Computed values

## ordered CuGa<sub>0.75</sub>Al<sub>0.25</sub>Te<sub>2</sub> in #5
r²SCAN+rVV10 results
atomic volume: 27.0 Å^3/atom

## HfPt6Ag in R3m
r2SCAN results
atomic volume: 15.9 Å^3/atom

## Li3V4B10F2 in R-3m
PBEsol results
atomic volume: 8.1 Å^3/atom

## HfCd in #99
r2SCAN results
atomic volume: 21.3 Å^3/atom

## ordered Sn<sub>0.5</sub>Ge<sub>0.5</sub>Se in #160
optB86b-vdW results
atomic volume: 25.1 Å^3/atom

## Cu<sub>3</sub>Ti<sub>4</sub>TaO<sub>12</sub> in #193
r2SCAN results
atomic volume: 11.3 Å^3/atom

## Y<sub>3</sub>Ge<sub>4</sub>SiBr in #59
r²SCAN+rVV10 results
atomic volume: 21.7 Å^3/atom

## AgBi<sub>2</sub>Te<sub>4</sub> in #166
r²SCAN+rVV10 results
atomic volume: 31.4 Å^3/atom

## KLaTeO<sub>5</sub> in #62
r2SCAN results
atomic volume: 13.9 Å^3/atom

## SrCa<sub>2</sub>SbI<sub>3</sub> in #123
r2SCAN results
atomic volume: 39.0 Å^3/atom

## RbGeCl3 in P21/m
r²SCAN+rVV10 results
atomic volume: 29.6 Å^3/atom
experimental value: volume = 30.86 Å³/atom (diffraction)

## K<sub>7</sub>Ga<sub>9</sub>S<sub>16</sub> in #1
r²SCAN+rVV10 results
atomic volume: 24.4 Å^3/atom